When ZnMg3O4 (Pm-3m) is calculated with WC (remark: doubtful: it includes the strain energy of another functional's geometry), the total energy with respect to the C2/m structure is -1.42 meV/atom.
We ran r2SCAN+SOC on AlRu2W (Fm-3m) and found that its mean density of states in a window of roughly ±0.2 eV centred on EF is 1.013 states/eV per atom and its average electron speed at the Fermi level is 2.165 10⁵ m/s.
We ran DFT (PBEsol) on Zn5MgO6 (R3) (+1% equibiaxial strain in (0001)) and found that its CBM effective mass is 0.18 m_e.
When ZnBaF4 (R-3m) (at 5 GPa) is calculated with DFT (PBEsol), the volume is 14 Å³ per atom. As measured, ZnBaF4 (Cmc21) at ambient pressure has a volume of 14.72 Å³/atom (113 K, diffraction).
We ran optB88-vdW on NaCl-type HfC (-1% equibiaxial strain in (110)) and found that its mean density of states in a window of roughly ±0.2 eV centred on EF is 0.141 states/eV per atom, its energy difference ΔE with respect to the unstrained lattice is 4.441 meV/atom and its mean in-plane normal stress in the tension-positive convention is -5.844 GPa.
We ran DFT (PBEsol) on ZnGaAlO4 (Imma) (+1.5% biaxial strain in the (100) plane) and found that its energy difference ΔE with respect to the unstrained lattice is 5.088 meV/atom and its mean in-plane normal stress in the tension-positive convention is 5.630 GPa.
When AgIn (P4/mmm) (-0.5% biaxial strain in the (100) plane) is calculated with DFT (PBE) (remark: without LO-TO splitting), the maximum zone-center phonon frequency (no LO-TO splitting) is 123 1/cm.
When In3Cu (Immm) is calculated with DFT (PBEsol), the mean density of states in a window of roughly ±0.2 eV centred on EF is 0.382 states/eV per atom.